Computed values

* PtAs2 (space group Pa-3): DFT-PBEsol E_f -0.53 eV per atom; vs measured: formation enthalpy = -175.7 kJ/mol (powder, 298 K, torsion effusion decomposition pressures)
* rock-salt ScSe (space group Fm3̄m): rev-vdW-DF2 E_f -1.69 eV per atom
* ZnHgSeTe (space group R3m): DFT-PBE E_f -0.32 eV per atom
* Ca2ZnN2 (space group I4/mmm): PET-OMat-S (machine-learned potential) E_f -0.76 eV per atom; vs measured: formation enthalpy = -378.9 kJ/mol (powder, high-temperature oxide melt drop solution calorimetry)
* NiRuAl2 (space group P4/mmm): DFT-PBE E_f -0.68 eV per atom
* Zr3NbN4 (space group Pm-3m): LAK (remark: doubtful: it includes the strain energy of another functional's geometry) E_f -1.62 eV per atom
* tetragonal LuVS₄ (space group I4₁/amd): DFT-PBE E_f -1.23 eV per atom
* Cu3Au-type Pt₃Zn: DFT-PBE E_f -0.32 eV per atom
* cubic ZrTi₃N₄ (space group Pm3̄m): PET-OMAD-S (machine-learned potential) E_f -1.90 eV per atom
* VTaCO (space group P-6m2): DFT-r2SCAN E_f -0.95 eV per atom
* cubic Na₄HI₃ (space group Pm3̄m): DFT (LDA) E_f -1.22 eV per atom
* orthorhombic B₃P₂N (space group Imm2): DFT-PBE E_f -0.35 eV per atom
* tetragonal Ti₂VC₃ (space group I4/mmm): PET-OMAD-S (machine-learned potential) E_f -0.81 eV per atom
* trigonal Mo₂NbCN₂ (space group P3m1): optB86b-vdW E_f -0.67 eV per atom
* CuPt-ordered In2PAs (space group R3m): LAK (remark: doubtful: it includes the strain energy of another functional's geometry) E_f -0.44 eV per atom
* HfZr2N3 (space group P-3m1): WC (remark: doubtful: it includes the strain energy of another functional's geometry) E_f -2.17 eV per atom